Compound  Symmetry  System  Theory  Remark  Result  observed
Ag2GeS2Te2Zn  #42  -  HSE06 hybrid DFT  -  E_f -0.31 eV per atom  -
AlAs4GaIn4P2  #8  -  r2SCAN meta-GGA  -  lowest Γ-point phonon frequency excluding acoustic modes (imaginary reported as negative) 46.26 cm^-1  -
HfPtRuSb2Ti  #9  +1.6% [010] uniaxial strain  r2SCAN meta-GGA  -  computed VBM–CBM gap 1.10 eV  -
As2CaMg4P2Sr  #8  -  MS1  -  mean atomic volume 23.6 A^3/atom  -
Al5Hf  #65  -  vdW-DF3-opt2  -  mean atomic volume 17.1 A^3/atom  -
SeO2  Fdd2  -  r2SCAN meta-GGA  -  mean atomic volume 14.2 A^3/atom  SeO2 (P42/mbc): volume = 14.58 Å³/atom (139 K, diffraction)
In6Ir  #123  (110) biaxial strain, ε = +3%  r2SCAN meta-GGA  -  a-axis length 4.588 Å; lattice parameter c 8.236 Å; ρ_calc 8.457 g/cm^3; average nearest-neighbour interatomic distance 2.881 Å; smallest first-neighbour distance of iridium 2.777 Å; maximum first-shell Ir–neighbour separation r_max 2.777 Å  -
Al4Pb  #87  -  HSE06 hybrid DFT  -  computed VBM–CBM gap 0.00 eV  -
ordered ZnSe0.75Te0.25  #25  applied [100]–[001] shear of +3.6%  SOGGA11-X  -  computed minimum vertical band gap 3.886 eV  -
cobalt thiogallate  #82  -  r2SCAN meta-GGA  -  lowest Γ-point phonon frequency excluding acoustic modes (imaginary reported as negative) 121.8 cm^-1  -
Cl2F2K2Pb  #139  -  r2SCAN+rVV10+SOC  -  E_f -2.28 eV per atom  -
titanium(II) chloride  #160  -  PET-OMat-S+D3(BJ) (machine-learned potential)  -  mean atomic volume 18.9 A^3/atom  -
AlGa3P2Sb2  #156  -1% [11-20] uniaxial strain  r2SCAN meta-GGA  without LO-TO splitting  highest optical phonon frequency at Γ 429 cm^-1  -
Mg2Pb2SSe3  #156  -  HSE06 hybrid DFT  -  ρ_calc 4.819 g/cm^3; average nearest-neighbour interatomic distance 2.634 Å; a-axis length 4.292 Å; lattice parameter c 15.81 Å; mean bond length between the Pb site and its 4 nearest neighbours 2.924 Å  -
L-FMg2N  -  at p = 20 GPa  PET-OMat-S+D3(BJ) (machine-learned potential)  -  mean atomic volume 9.3 A^3/atom  FMg2N (I41/amd) at ambient pressure: volume = 11.00 Å³/atom (diffraction)
VInAsF6  P3  -  N12-SX  -  maximum atom-resolved spin moment 2.687 μ_B  -